Compound  Symmetry  System  Theory  Volume [A^3/atom]  expt.
C10H10O4Te2  P-1  -  r²SCAN+D3(BJ)  11.2  -
InTlIr4U4  P4/m  under biaxial strain of +0.75% in the (001) plane  CHGNet 0.3.0 (machine-learned potential)  21.4  -
Cs3MoO3Cl3  R3  -  r2SCAN meta-GGA  28.3  -
TiMoCo6  P4/mmm  P4/mmm order with 33% unlike pairs  GGA-PBEsol  11.0  -
UAsTe  P4/nmm  under biaxial strain of +3% in the (001) plane  r2SCAN meta-GGA  27.1  unstrained UAsTe (P4/nmm): volume 25.36 Å³/atom (diffraction)
SnInPd3Ni3  Pm  under biaxial strain of +2% in the (010) plane  r2SCAN meta-GGA  14.8  -
B2Br3I3  Pm  pressure: 2 GPa  BLYP+D3(BJ)  28.3  -
hemusite (MoSnCu6S8)  -  -  r2SCAN meta-GGA  19.6  -
C18H12N4  P-1  pressure: 0.5 GPa  SevenNet-l3i5+D3(BJ) (machine-learned potential)  9.8  C18H12N4 (P-1) at ambient pressure: volume 11.19 Å³/atom (295 K, diffraction)
wurtzite ZnSe  P6_3mc  uniaxial strain ε = -3% along [11-20]  DFT-LDA  21.5  unstrained ZnSe (P63mc): volume 22.39 Å³/atom (diffraction)
SnZr3Sr4O12  P4/mmm  pressure: 2 GPa  r2SCAN meta-GGA  13.9  -
YS2  C2/m  -  WC  22.1  -
Ca2Cs2PAs  P4mm  -  GGA-PBEsol  34.7  -
Pb7SSe4Te2  R-3m  uniaxial strain ε = +0.8% along [11-20]  GGA-PBEsol  29.4  -
NiZr2SbP  P6_3/mmc  -  MACE-MPA-0 (machine-learned potential)  18.4  -
Al3Co2  I4/mmm  -  r2SCAN meta-GGA  12.1  -